{"formula": "C2 Hf1 W2", "sg": "Immm", "case": "in the unit cell of TiW₂C₂", "xc": "GGA-PBEsol", "remark": "without LO-TO splitting", "top optical phonon [cm-1]": 768}
{"formula": "γ-GaSe", "sg": "R3m", "case": "+1% uniaxial strain along [1-100]", "xc": "SevenNet-l3i5+D3(BJ) (machine-learned potential)", "remark": "without LO-TO splitting", "top optical phonon [cm-1]": 284, "expt.": "unstrained GaSe (γ, R3m): highest zone-centre phonon = 307.4 cm⁻¹ (single crystal, 298 K, A1 mode, Raman scattering)"}
{"formula": "ordered K₀.₅Li₀.₅MgBi", "sg": "P4mm", "xc": "GGA-PBEsol", "remark": "doubtful: two programs disagree under PBEsol; without LO-TO splitting", "top optical phonon [cm-1]": 265}
{"formula": "AlIn3P2AsSb", "sg": "P1", "case": "-1% uniaxial strain along [010]", "xc": "r²SCAN", "remark": "without LO-TO splitting", "top optical phonon [cm-1]": 406}
{"formula": "zinc-blende GaAs", "sg": "F-43m", "xc": "GGA-PBEsol", "remark": "without LO-TO splitting", "top optical phonon [cm-1]": 263, "expt.": "highest zone-centre phonon = 267.5 cm⁻¹ (zone-centre TO phonon)"}
{"formula": "ordered In₀.₇₅Al₀.₂₅Sb", "sg": "P-43m", "xc": "r²SCAN", "remark": "without LO-TO splitting", "top optical phonon [cm-1]": 291}
{"formula": "Ag1 Au1 Sn8", "sg": "C222", "case": "under biaxial strain of +2% in the (100) plane", "xc": "r²SCAN", "remark": "without LO-TO splitting", "top optical phonon [cm-1]": 128}
{"formula": "KNaNb2O6", "sg": "Pm", "xc": "r²SCAN", "remark": "without LO-TO splitting", "top optical phonon [cm-1]": 862}
{"formula": "Ni2CuIn", "sg": "Pmmm", "xc": "GGA-PBEsol", "remark": "without LO-TO splitting", "top optical phonon [cm-1]": 245}
{"formula": "Au1 P1 Y1", "sg": "P-6m2", "xc": "GGA-PBEsol", "remark": "without LO-TO splitting", "top optical phonon [cm-1]": 310}
{"formula": "H2 Hf1 Te1", "sg": "R3m", "xc": "GGA-PBEsol", "remark": "without LO-TO splitting", "top optical phonon [cm-1]": 1286}
{"formula": "Sc6Ga2N", "sg": "Fm-3m", "xc": "PET-OMat-S (machine-learned potential)", "remark": "without LO-TO splitting", "top optical phonon [cm-1]": 477}
{"formula": "ordered Ga₀.₂Al₀.₈As₀.₈P₀.₂", "sg": "I-4m2", "xc": "GFN1-xTB (tight binding)", "remark": "without LO-TO splitting", "top optical phonon [cm-1]": 403}
{"formula": "Pb2 Se6 Sn3 Zn1", "sg": "C2/m", "case": "in the unit cell of Pb₂CdSn₃Se₆", "xc": "GGA-PBEsol", "remark": "without LO-TO splitting", "top optical phonon [cm-1]": 221}
{"formula": "Hf6 Ni1 Pt1", "sg": "Pm-3", "xc": "PET-OMat-S (machine-learned potential)", "remark": "without LO-TO splitting", "top optical phonon [cm-1]": 206}
{"formula": "Ag2 S2 Te2 Ti1 Zn1", "sg": "Fmm2", "xc": "r²SCAN", "remark": "without LO-TO splitting", "top optical phonon [cm-1]": 383}